Calculated properties

| Formula | Symmetry | System | Method | Remark | Calculated band gap [eV] | experimental value |
|---|---|---|---|---|---|---|
| Ge1 Li2 Pb1 S4 | I4̄ | (001)-plane biaxial strain: -2% | PBE+D3(BJ) | - | 1.1 | unstrained Ge1 Li2 Pb1 S4 (tetragonal, I-42m): band gap 2.41 eV |
| rutile germanium oxide | P4₂/mnm | - | GW (G0W0 from PBE) | - | 3.6 | band gap 4.68 eV (rutile, 10 K, optical absorption) |
| BaTiO₃ (barium titanium oxide) | Pm3̄m | keeping the SrTiO₃ lattice | PBE0 | - | 4.0 | unstrained BaTiO3 (Pm-3m): band gap 3.41 eV (thermal gap from high-temperature equilibrium conductivity (above 600 C), conductivity minimum vs PO2) |
| Ge1 Hf2 O8 Si1 | I4̄ | - | HSE06@PBE | - | 6.4 | - |
| Cd7SSe2Te4 | Cm | -0.8% biaxial strain in the (001) plane | GGA-PBE | - | 0.3 | - |
| S3 Se1 Sn2 | P3m1 | - | rev-vdW-DF2 | - | 0.5 | - |
| Mo2S3Se | P3m1 | +1% uniaxial strain along [11-20], other dimensions held | r²SCAN+rVV10 | - | 0.8 | Mo2S3Se (alloy, P63/mmc): optical gap 1.79 eV (1 layer, photoluminescence) |
| In2GeHfO7 | Cm | - | GW (G0W0 from PBE) | - | 3.8 | - |
| SrMnSbF | P4/nmm | +1.5% biaxial strain in the (001) plane | HSEsol | - | 1.7 | - |
| rutile MgF2 | P42/mnm | +0.5% biaxial strain in the (001) plane | HSE06@PBE | - | 9.3 | unstrained MgF2 (P42/mnm): optical gap 11.8 eV (single crystal, approximate one-photon absorption edge) |
| Ge1 Si1 | P3m1 | (0001)-plane biaxial strain: +1.5% | GGA-PBEsol | - | 0.4 | Si0.5Ge0.5 (alloy, amorphous): optical gap 1.43 eV (film, hydrogenated a-Si,Ge:H, about 50 at.% Ge, magnetron sputtered, Tauc plot) |
| Al1 Ga2 O6 Sc1 | R3 | keeping the ScIn₂AlO₆ lattice | GGA-PBE | - | 2.8 | - |
| As4 Cl2 Cr1 H12 I1 | C2/m | - | PBE0 | - | 3.4 | - |
| K2 Nb1 O6 Ta1 | Pmm2 | - | r²SCAN | - | 2.2 | KTa0.5Nb0.5O3 (alloy): band gap 3.6 eV |
| SrBaTi2O6 | P4/mmm | - | GGA-PBE | - | 1.8 | SrBaTi2O6 (alloy, Pm-3m): band gap 3.46 eV (film, optical absorption edge) |
| LiNbO2 | P63/mmc | -0.5% biaxial strain in the (0001) plane | HSE06@PBE | - | 2.4 | - |
| Li6PAs | P-6m2 | +4.5% biaxial strain in the (10-10) plane, other dimensions held | HSE06@PBE | - | 1.3 | - |
| O6 Si2 Ti1 | C2 | (100)-plane biaxial strain: +2% | HSE06+D3(BJ)-ATM | - | 6.0 | - |
| α-CsPbI3 | Pm-3m | - | GGA-PBEsol | - | 1.2 | - |
| K2NiF4-type C2S | - | +2% biaxial strain parallel to (110), zero out-of-plane strain | HSE06@PBE | - | 6.4 | - |
| MgHfO₃ (magnesium hafnate) | P4mm | - | PBEsol+U | - | 1.9 | - |
| TiSn2S3Se3 | P3m1 | -2.4% biaxial strain in the (0001) plane | vdW-DF | - | 0.0 | - |
| Al1 B2 N4 Sc1 | P1 | P1 chemical order, 67% hetero-pairs | r²SCAN | doubtful: the cells may differ in a second way, such as a distortion that only some of them made, so their differences needn't come from the stated change | 2.6 | - |
| MoSeTe | P63mc | - | B3PW91 | - | 1.4 | - |
| Ge1 Si1 Sn2 | P4̄m2 | under an applied pressure of 1.5 GPa | HSE | - | 0.7 | - |
| Mo1 S4 W1 | P6̄m2 | under an applied pressure of 1 GPa | GFN1-xTB (tight binding) | - | 1.0 | Mo1 S4 W1 (alloy, P63/mmc) at ambient pressure: band gap 1.4 eV (photoluminescence at ambient conditions) |
| Nb1 O5 Ta1 | P2₁/m | under an applied pressure of 8 GPa | DFT-LDA | - | 1.8 | - |
| Li3 Y1 | Fm3̄m | - | PW91 | - | 0.0 | - |
| LiAlTe₂ (lithium aluminum telluride) | R3m | - | GW (G0W0 from PBE) | - | 1.6 | - |
| Hf2 N5 Nb1 W2 | Cm | - | GGA-PBE | - | 0.0 | - |
| rutile-type zirconium oxide | - | +1% biaxial strain parallel to (001), zero out-of-plane strain | HSE06@PBE | - | 5.5 | unstrained ZrO2 (P21/c): band gap 5.5 eV |
| Al1 Ga3 O6 | Cm | under an applied pressure of 12 GPa | GW (G0W0 from PBE) | - | 5.4 | Al0.5Ga1.5O3 (alloy, monoclinic beta, C2/m): band gap 5.15 eV (film, XPS energy loss onset) |